crystal, symmetry, system, method, volume [Å³ per atom], measured
BaCuIrNi, "R3m, #160", (0001) in-plane biaxial strain of -0.8%, HISS, 20.4, -
α-cristobalite O2Si, "P41212, #92", -, non-SCC DFTB (tight binding), 13.5, volume 14.35 Å³/atom (diffraction)
AgSbSi, "R3m, #160", -, r2SCAN+D4, 28.1, -
O6RuSr2Ti, "I4/m, #87", -, DFT (r2SCAN), 12.0, -